Calculated properties

compound & space group & case & experimental value & method & remark & highest optical phonon frequency at Γ [cm⁻¹] \\
\hline
rhombohedral Hf$_5$Cr$_2$N$_3$ & R$\bar{3}$m, no. 166 & - & - & PET-OMat-S (machine-learned potential) & without LO-TO splitting & 493 \\
L10 NiFe & P4/mmm & - & - & vdW-DF2 & without LO-TO splitting & 292 \\
tetragonal Ag$_8$Sn & I4/mmm, no. 139 & - & - & PET-OMAD-S (machine-learned potential) & without LO-TO splitting & 151 \\
tetragonal CsO$_2$ & - & +1.2% isotropic strain within the (001) plane & unstrained CsO2 (I4/mmm): highest zone-centre phonon 1136 cm⁻¹ (single crystal, Raman) & PBEsol & without LO-TO splitting & 1190 \\